We ran PBEsol on HSE06 bands+SOC on holes in rhombohedral barium titanate (R3m) (remark: At their thermal speed the carriers would travel less than 0.5 nm between collisions, so transport in bands, which the calculation assumes, doesn't hold) and found that its highest phonon energy ħω_max is 94 meV.
When CaV2O6 (C2/c) is calculated with r2SCAN, the static dielectric constant is 7.4. As measured, CaV2O6 (C2/m) has a static permittivity of 10.2 (powder, microwave dielectric measurement).
We ran r²SCAN+rVV10 and r²SCAN on defect chalcopyrite HgGa2Se4 (I-4) and found that its centre wavenumber of the strongest Raman band is 140 cm^-1, its percent of the area under the Raman spectrum due to the strongest band is 59, its differential Raman cross section per unit volume of the strongest line is 4200 ×10⁻⁹ per cm per sr, its total Raman scattering efficiency S is 7100 ×10⁻⁹ per cm per sr and its orientationally averaged clamped-ion permittivity is 7.60.
When NbCoB2 (Pnma) is calculated with r2SCAN, the Nb RMS displacement per axis at 298 K is 0.050 Å, the Co RMS displacement per axis at 298 K is 0.057 Å and the B RMS displacement per axis at 298 K is 0.062 Å.
When electrons in the conduction band of strontium orthosilicate (Sr2SiO4) (Fddd) is calculated with r²SCAN+SOC, the S (900 K, doping 1e+18 cm⁻³) is -531 uV/K, the S (900 K, doping 1e+19 cm⁻³) is -334 uV/K and the S (900 K, doping 1e+20 cm⁻³) is -153 uV/K.
When FeRuO4 (iron ruthenium oxide) (P2_1/c) (at 600 kelvin) is calculated with r²SCAN+U, the lattice heat conductivity is 7.5 W/(m K), the κL (isotopically pure) is 7.5 W/(m K), the lattice thermal conductivity κL for 100 nm grains is 5.6 W/(m K), the lattice thermal diffusivity is 2.1 mm²/s, the volumetric heat capacity at constant volume is 3.63 MJ/(m³ K) and the heat-capacity-weighted anharmonic linewidth-to-frequency ratio in percent is 3.8.
When YScN2 (yttrium scandium nitride) (R-3m) is calculated with HSE06+SOC, the relaxation-time-normalized electrical conductivity of the undoped crystal parallel to the a axis at 600 K is 0.00079 ×10¹⁸ per Ω m s, the relaxation-time-normalized electrical conductivity of the undoped crystal parallel to the a axis at 900 K is 0.033 ×10¹⁸ per Ω m s, the σcc/τ at zero doping and T = 600 K is 0.00080 ×10¹⁸ per Ω m s and the σcc/τ at zero doping and T = 900 K is 0.033 ×10¹⁸ per Ω m s.
When AgIn4AlSe8 (P-42m) (at 600 K) is calculated with r²SCAN+rVV10, the median phonon mean free path for heat conduction is 9.1 nm, the κ-weighted median phonon speed is 1.4 km/s and the median relaxation time of heat-carrying phonons is 5.9 ps.
When Tb3Si2S8I (C2/c) is calculated with r2SCAN, the mean on-site interatomic force constant (IFC) for Tb is 97 N/m, the mean on-site interatomic force constant (IFC) for Si is 328 N/m, the mean on-site interatomic force constant (IFC) for S is 152 N/m and the mean on-site interatomic force constant (IFC) for I is 55 N/m.
When MnInF3 (manganese indium fluoride) (Pm-3m) is calculated with r²SCAN+U (remark: has imaginary modes; without LO-TO splitting), the top zone-centre optical mode is 381 cm^-1.
We ran r²SCAN+U on MnP2O8 (C2/c) (at 600 kelvin) and found that its median heat-carrier speed in the least thermally conductive direction is 2.6 km/s and its median relaxation time of heat-carrying phonons along the lowest-κ direction is 5.5 ps.
We ran r²SCAN+rVV10 on Ba2CaIn2P4 (barium calcium indium phosphide) (C2/m) and found that its rms displacement of Ba along the a axis at 298 K is 0.109 Å, its rms displacement of Ba along the b axis at 298 K is 0.110 Å, its rms displacement of Ba along c at 298 K is 0.108 Å, its rms displacement of Ca along the a axis at 298 K is 0.115 Å, its rms displacement of Ca along the b axis at 298 K is 0.095 Å and its rms displacement of Ca along c at 298 K is 0.100 Å.
We ran r2SCAN on BaAg2SnF8 (barium silver tin fluoride) (P2/m) and found that its silver phonon band centre is 79 cm^-1, its barium phonon band centre is 97 cm^-1, its tin phonon band centre is 211 cm^-1 and its fluorine phonon band centre is 268 cm^-1.
When Sr3Se2S (P-3m1) is calculated with r²SCAN and r²SCAN+rVV10, the high-frequency dielectric constant is 4.59, the ε_ionic is 5.61, the RI is 2.14, the refractive index anisotropy (Δn) is 0.002, the R (below Eg) is 0.132 and the electronic polarizability is 22.9 Å³ per formula unit.
We ran r2SCAN on NaSr3RuO6 (R-3c) (at 600 K) and found that its median phonon mean free path for heat conduction is 15 nm, its κ-weighted median phonon speed is 3.1 km/s and its median relaxation time of heat-carrying phonons is 3.9 ps.
We ran r²SCAN+rVV10 and r²SCAN on RbDyS2 (rubidium dysprosium sulfide) (R-3m) and found that its mean polar LO phonon energy is 35 meV.